Q: What does DFT-PBEsol give for tetragonal zirconium titanium carbide (Zr4TiC4) (I4/m)?
A: The calculated VBM–CBM gap is 0.0 eV.

Q: What does DFT-PBEsol give for orthorhombic TiRu4Al3 intermetallic (Cmcm) (remark: doubtful: it relaxed to a cell whose proportions differ from the given one's by over 8%)?
A: The electronic density of states near the Fermi level (within about 0.4 eV) is 0.684 states/eV per atom and the energy difference ΔE with respect to the I4/mmm ordered configuration is 2.785 meV/atom.

Task: estimate the DFT-PBEsol result for tetragonal PtNi2Al3 intermetallic (P4/mmm) (on the lattice of MnNi2Al3).
Answer: R at 589 nm 39.68 %, refractive index n (λ = 589 nm) 2.215, extinction coefficient κ (λ = 589 nm) 2.086, refractive index n (λ = 193 nm) 1.917 and extinction coefficient κ (λ = 193 nm) 2.161

Q: What does hybrid DFT (HSE06) give for monoclinic Fe2Co2Ni5Au3 intermetallic (Cm) (remark: doubtful: it includes the strain energy of another functional's geometry)?
A: The heat of formation is -0.1 eV atom⁻¹.

Task: estimate the r²SCAN+SOC result for BaScO6I (P312) (on the lattice of BaGdO6I).
Answer: calculated VBM–CBM gap 2.4 eV

Task: estimate the HSE06+D3(BJ) result for rhombohedral Sb2S2Se (R3m).
Answer: heat of formation -0.3 eV atom⁻¹

Q: What does GW (G0W0@r²SCAN) give for trigonal InBN2 (P3m1) (on the lattice of GaBN2)?
A: The calculated VBM–CBM gap is 2.8 eV.

Task: estimate the r²SCAN+rVV10 result for CuIn4MnSe8 (R3m).
Answer: calculated VBM–CBM gap 0.0 eV

Q: What does MACE-MPA-0 (machine-learned potential) give for orthorhombic LaMn2Si2N (Cmmm)?
A: The heat of formation is -0.6 eV atom⁻¹.

Q: What does DFT (r2SCAN) give for monoclinic Cs4HClBr2 (P2/m)?
A: The lowest ω_opt(Γ) (< 0 if imaginary) is 26.09 1/cm.

Q: What does rev-vdW-DF2 give for CaS2C2O6H6 (R-3)?
A: The heat of formation is -1.1 eV atom⁻¹.

Task: estimate the hybrid DFT (HSE06) result for TaAl5 (R32).
Answer: heat of formation -0.2 eV atom⁻¹

Q: What does r²SCAN+D3(BJ) give for C6H3Cl3 (C2/c) (-1.6% biaxial strain in the (001) plane)?
A: The average volume per atom is 14 Å3/atom.

Task: estimate the DFT-PBEsol result for In2B3P4Sb (Cm).
Answer: electronic density of states near the Fermi level (within about 0.2 eV) 0.087 states/eV per atom

Q: What does DFT (r2SCAN) give for tetragonal CaMgNiGa2 intermetallic (P4/mmm) (at 6 GPa)?
A: The electronic density of states near the Fermi level (within about 0.2 eV) is 0.428 states/eV per atom.

Q: What does HSE06+D3 give for C16H8Br2N2O2 (P21/c)?
A: The calculated VBM–CBM gap is 1.7 eV.
As measured, C16H8Br2N2O2 (P21/c) has an optical gap of 1.7 eV (film, UV-vis absorption edge).